{"formula": "orthorhombic K2TaNbO6", "sg": "Pmm2", "expt.": "KTa0.5Nb0.5O3 (alloy): refractive index = 2.275 (film, at 488 nm)", "xc": "DFT-PBE", "lowest zone-centre optic mode frequency (negative when imaginary) [cm⁻¹]": -143.4, "one-third of the trace of the high-frequency dielectric tensor": 5.404, "n_∞ (orientational average)": 2.325}
{"formula": "scheelite-type YCrO4", "case": "+1% biaxial strain in the (001) plane", "expt.": "unstrained YCrO4 (I41/a): a = 5, c = 11.259 Å (synchrotron powder XRD)", "xc": "DFT-PBE", "a [angstrom]": 5.090, "cell length c [angstrom]": 11.23, "theoretical density [g cm⁻³]": 4.677, "mean nearest-neighbor separation [angstrom]": 1.833, "shortest bond length from Y to its first coordination sphere [angstrom]": 2.374, "longest Y bond length in the first coordination shell [angstrom]": 2.409}
{"formula": "hexagonal MoSSe", "sg": "P-6m2", "case": "-2.25% biaxial strain in the (0001) plane, other dimensions held", "expt.": "MoSSe (P3m1): band gap = 1.96 eV (film, 1 layer, 13 K, scanning tunnelling spectroscopy)", "xc": "hybrid DFT (HSE06)", "calculated bandgap [eV]": 1.3}
{"formula": "SnGeSe4", "sg": "P-3m1", "case": "-1.2% uniaxial strain along [0001]", "xc": "rev-vdW-DF2", "V/N [Å³ per atom]": 24}
{"formula": "CaMgGe", "sg": "F-43m", "case": "-2% biaxial strain in the (111) plane", "xc": "GW (G₀W₀@PBE)", "calculated lowest direct bandgap [eV]": 1.581}
{"formula": "trigonal As2Te2ClI", "sg": "P3m1", "xc": "PBE+D3(BJ)", "polycrystalline shear modulus in the Voigt-Reuss-Hill approximation [GPa]": 17.75, "polycrystalline Young's modulus (Hill) [GPa]": 44.15, "elastic stiffness constant C11 [GPa]": 68.80, "elastic stiffness constant C12 [GPa]": 21.80, "elastic stiffness constant C13 [GPa]": 14.29}
{"formula": "forsterite (Mg2SiO4)", "case": "-0.8% uniaxial strain along [100]", "xc": "DFT (r2SCAN)", "CBM effective mass [m_e]": 0.42}
{"formula": "tetragonal CaAuNiP2", "sg": "I-4m2", "xc": "MACE-MPA-0 (machine-learned potential)", "lowest zone-centre optic mode frequency (negative when imaginary) [cm⁻¹]": 12.64}
{"formula": "tetragonal BaAl2ZrO6", "sg": "I-42m", "xc": "DFT (LDA)", "hole conductivity effective mass (directional harmonic mean) [m_e]": 0.970}
{"formula": "Pb2OFCl", "sg": "Cmme", "case": "+1.6% biaxial strain in the (001) plane", "xc": "DFT-PBE", "calculated bandgap [eV]": 2.7}
{"formula": "orthorhombic Ta2NbSbO10", "sg": "Pmm2", "xc": "DFT-PBEsol", "V/N [Å³ per atom]": 12}
{"formula": "hcp Co", "sg": "P63/mmc", "case": "-0.8% biaxial strain in the (0001) plane", "expt.": "unstrained Co (P63/mmc): volume = 11.08 Å³/atom (diffraction)", "xc": "PW91", "V/N [Å³ per atom]": 11}
{"formula": "monoclinic AgGaB4C4", "sg": "P2/m", "xc": "PET-OMat-S (machine-learned potential)", "E_f [eV atom⁻¹]": 0.2}
{"formula": "wurtzite GaN", "sg": "P63mc", "case": "+1% biaxial strain in the (0001) plane", "expt.": "unstrained GaN (P63mc): electronic permittivity = 5.5; unstrained GaN (hexagonal, P63mc): refractive index = 2.33 (at 1240 nm, at 1 eV)", "xc": "DFT-PBE", "lowest zone-centre optic mode frequency (negative when imaginary) [cm⁻¹]": 138.0, "one-third of the trace of the high-frequency dielectric tensor": 6.107, "n_∞ (orientational average)": 2.471}
{"formula": "α-Sn", "sg": "Fd-3m", "expt.": "a = 6.489 Å (α (gray tin, diamond cubic), 298 K), density = 5.77 g/cm³ (α (gray), 293 K)", "xc": "DFT (LDA)", "a [angstrom]": 6.477, "theoretical density [g cm⁻³]": 5.804, "mean nearest-neighbor separation [angstrom]": 2.805, "shortest bond length from Sn to its first coordination sphere [angstrom]": 2.805, "longest Sn bond length in the first coordination shell [angstrom]": 2.805}
{"formula": "rhombohedral TiTaCo8Cu2", "sg": "R3m", "case": "-3% uniaxial strain along [0001]", "xc": "DFT-PBEsol", "average strain perpendicular to the loading direction [%]": 0.957}